Simulation summary

Formula; Symmetry; Case; Theory; Result; experiment
monoclinic Al3AsSe3; Cm, monoclinic; -; HSE06+D3; "optical permittivity ε_opt 6.11; min. optical phonon freq. (Γ point) 51 1/cm; maximum zone-center phonon frequency with LO-TO splitting 464 1/cm"; -
doped Al3GaAs4 (2e16 cm⁻³, 1.4 µm thick); -; -; diode avalanche simulation with ionisation coefficients from HSE06-matched PBE bands and PBE phonons; voltage at breakdown 48.4 V; -
Ag2SeO4; Fddd; -; r²SCAN+D4; ΔH_f -0.56 eV/atom; formation enthalpy = -94.7 kcal/mol, or -0.587 eV/atom (298 K)
tetragonal CdPd; P4/mmm, tetragonal; -; DFT-PBE; ΔH_f -0.42 eV/atom; -
rhombohedral GaRbO2; R-3m, rhombohedral; -; hybrid DFT (HSE06); calculated energy gap 4.74 eV; -
orthorhombic PtLaBa; Cmcm, orthorhombic; -; DFT-PBE; "theoretical density 7.01 g cm⁻³; energy above the convex hull of competing phases 69 meV per atom; E_coh 4.59 eV/atom; DOS at E_F 1.15 per eV per atom"; -
tetragonal Zn3Tl2S4; P-4m2, tetragonal; -; r²SCAN+rVV10; net magnetization 0.00 μB/atom; -
rhombohedral Au3K3As2; R-3m, rhombohedral; -; r²SCAN+rVV10; volume per atom 26.8 Å³/atom; -
WAlB; Cmcm; (170) surface; DFT (r2SCAN); surface energy per unit area 2.17 J m⁻²; -
TaW (B2) for W richness = 0; -; -; DFT-PBE; "average surface energy γ_avg 2.49 J m⁻²; scatter in the work function φ 444 meV; mean surface stress ⟨f⟩ 1.59 N/m"; -
scheelite-type ZrGeO4; -; -; r²SCAN+rVV10; bulk modulus K 234 GPa; bulk modulus = 238 GPa (high-pressure angle-dispersive powder X-ray diffraction)
tetragonal Nb5SiSb2; I4/mcm, tetragonal; -; DFT (r2SCAN); "theoretical density 8.49 g cm⁻³; energy above the convex hull of competing phases 51 meV per atom; E_coh 5.69 eV/atom; DOS at E_F 0.54 per eV per atom"; -
tetragonal InAcGe; I41md, tetragonal; -; DFT (r2SCAN); net magnetization 0.00 μB/atom; -
trigonal AlSrSiH; P3m1, trigonal; -; r²SCAN+rVV10; ΔH_f -0.54 eV/atom; -
rhombohedral La2TeBr2; R-3m, rhombohedral; -; vdW-DF3-opt2; "theoretical density 5.57 g cm⁻³; energy above the convex hull of competing phases 31 meV per atom; DOS at E_F 0.51 per eV per atom"; -
tetragonal TaLaO4; I41/a, tetragonal; -; DFT (r2SCAN); net magnetization 0.00 μB/atom; -
tetragonal CuNiH; P4/mmm, tetragonal; -; r²SCAN+rVV10; ΔH_f -0.01 eV/atom; -
NaLiTe; Pnma; -; r²SCAN with spin-orbit coupling; "valence-band-edge spin splitting calculated with r²SCAN 0.000 meV; Rashba parameter at the VBM (r2SCAN) 0.00 eV Å; spin splitting at the bottom of the conduction band with the r2SCAN meta-GGA 0.000 meV; Rashba parameter at the conduction band minimum (r2SCAN) 0.00 eV Å; valence-band-edge valley splitting calculated with r²SCAN 0.000 meV"; -
hexagonal NaF; P63/mmc, hexagonal; -; DFT (r2SCAN); ΔH_f -2.91 eV/atom; NaF (rock salt, Fm-3m): formation enthalpy = -136 kcal/mol
Pb2CdO2I2; C2/m; -; r²SCAN+rVV10; "sliding energy barrier 6.54 meV/Å²; interlayer sliding barrier (at the harder gap if there are two) 6.54 meV/Å²"; -
(0001) hexagonal AlSrGe surface; P-6m2, hexagonal; -; DFT-PBE; surface energy per unit area 0.78 J m⁻²; -
orthorhombic ThTe2; Immm, orthorhombic; -; r²SCAN+rVV10; net magnetization 0.00 μB/atom; -
GaP, doped with 10^17.7 cm⁻³ Zn, grown at 475 °C with anion share 0.55 and 10^−1 bar of hydrogen, annealed at 475 °C; -; -; VASP (PBEsol with hybrid band edges); "base-10 logarithm of the hole concentration per cm³ 17.60; supersaturation (μ − μ_sat) -0.0812 eV"; -
trigonal PdLi2H; P3m1, trigonal; -; DFT (r2SCAN); calculated energy gap 0.00 eV; -